{"formula": "Hg3SeS2", "sg": "Cc", "xc": "HSE06", "calculated direct band gap [eV]": 0.14}
{"formula": "ordered CuBSe0.5S1.5", "sg": "C2", "xc": "HSE06", "calculated direct band gap [eV]": 2.57, "calculated band gap with SOC [eV]": 2.56}
{"formula": "GdAg3Br6 (gadolinium silver bromide)", "sg": "C2", "xc": "HSE06", "calculated direct band gap [eV]": 3.48}
{"formula": "CaB2C2", "sg": "I4/mcm", "xc": "HSE06", "calculated direct band gap [eV]": 1.69}
{"formula": "LiGaGe2Se6", "sg": "Cc", "experimental value": "LiGaGe2Se6 (Fdd2): band gap 2.64 eV", "xc": "HSE06", "calculated direct band gap [eV]": 2.38, "calculated band gap with SOC [eV]": 2.32}
{"formula": "Ho3AlC3", "sg": "Pnma", "xc": "r2SCAN+D4", "remark": "4f levels left out", "calculated direct band gap [eV]": 0.13}
{"formula": "orthorhombic indium monosulfide", "experimental value": "smallest direct gap 2.58 eV (orthorhombic, single crystal, 10 K, optical absorption), band gap 2.07 eV (β, orthorhombic, indirect)", "xc": "HSE06", "calculated direct band gap [eV]": 2.27, "calculated band gap with SOC [eV]": 1.52}
{"formula": "CuMg2GaS4 (copper magnesium gallium sulfide)", "sg": "I-42m", "xc": "HSEsol", "calculated direct band gap [eV]": 2.97, "crystallographic density Dx [g cm⁻³]": 3.17, "energy above the convex hull of competing phases [meV/atom]": 50}
{"formula": "Zn12HfGe5O24", "sg": "P1", "xc": "r2SCANh", "calculated direct band gap [eV]": 3.73, "calculated band gap with SOC [eV]": 3.73, "crystallographic density Dx [g cm⁻³]": 5.05, "energy above the convex hull of competing phases [meV/atom]": 39}
{"formula": "Cu2ZnGeTe2S2", "sg": "Pmn21", "xc": "HSEsol", "calculated direct band gap [eV]": 1.69, "crystallographic density Dx [g cm⁻³]": 5.48, "energy above the convex hull of competing phases [meV/atom]": 36}
{"formula": "ZnAlBiTe (zinc aluminum bismuth telluride)", "sg": "R3m", "xc": "HSE06", "calculated direct band gap [eV]": 1.03, "calculated band gap with SOC [eV]": 0.45}
{"formula": "BaCaSi (barium calcium silicide)", "sg": "Pnma", "xc": "HSE06", "calculated direct band gap [eV]": 0.66}
{"formula": "MgHgS2", "sg": "P-4m2", "xc": "HSE06", "calculated direct band gap [eV]": 2.08, "calculated band gap with SOC [eV]": 2.07}
{"formula": "NaGeSbTe3", "sg": "Cm", "xc": "HSE06", "calculated direct band gap [eV]": 0.74, "calculated band gap with SOC [eV]": 0.50}
{"formula": "Cs2RuO4", "sg": "Pnma", "xc": "HSE06", "calculated direct band gap [eV]": 2.70}
{"formula": "AlSiCN", "sg": "Pmn2_1", "xc": "HSE06", "calculated direct band gap [eV]": 4.78, "crystallographic density Dx [g cm⁻³]": 3.25, "energy above the convex hull of competing phases [meV/atom]": 49}
{"formula": "AuSeO3", "sg": "P-1", "xc": "HSE06", "calculated direct band gap [eV]": 2.54, "calculated band gap with SOC [eV]": 2.22}
{"formula": "HfTi2O6 (hafnium titanium oxide)", "sg": "Pbcn", "xc": "HSE06", "calculated direct band gap [eV]": 4.87, "calculated band gap with SOC [eV]": 4.86}
{"formula": "CaY2Te4 (calcium yttrium telluride)", "sg": "P2/m", "xc": "HSE06", "calculated direct band gap [eV]": 1.22, "calculated band gap with SOC [eV]": 0.91}
{"formula": "Gd3CuO6", "sg": "Cmc21", "xc": "HSE06", "calculated direct band gap [eV]": 1.97}
{"formula": "Ag2C6H3O4SBr·H2O", "sg": "P21/c", "xc": "HSE06", "calculated direct band gap [eV]": 3.54, "calculated band gap with SOC [eV]": 3.53}
{"formula": "CaEr2Te4 (calcium erbium telluride)", "sg": "P2/m", "xc": "HSE06", "remark": "4f levels left out", "calculated direct band gap [eV]": 1.20}
{"formula": "Cd2MnTe3 (cadmium manganese telluride)", "sg": "P3m1", "xc": "HSE06", "calculated direct band gap [eV]": 2.01}
{"formula": "Na8Li9Fe4O16 (sodium lithium iron oxide)", "sg": "P1", "xc": "r2SCAN+U", "calculated direct band gap [eV]": 0.37}